Q: What does r2SCAN meta-GGA give for monoclinic TiHf₂NbO₈ (space group P2) (under uniaxial strain of -0.75% in the [010] direction)?
A: The magnetic moment per atom is 0.1 μB/atom.

Q: What does MACE-MPA-0 (machine-learned potential) give for monoclinic AgCrO₂ (space group C2/m) ((100)-plane biaxial strain: -2%)?
A: The average volume per atom is 12 Å³/atom.
When unstrained AgCrO2 (R-3m) is measured, the volume is 11.90 Å³/atom (diffraction).

Task: estimate the PET-OMat-S+D3(BJ) (machine-learned potential) result for trigonal ordered InTe₀.₅Se₀.₂₅S₀.₂₅ (space group P3m1).
Answer: formation energy -0.4 eV atom⁻¹

Q: What does DFT (PBEsol) give for double perovskite Ba₂ZnReO₆?
A: The maximum site-projected spin moment is 0.707 μ_B.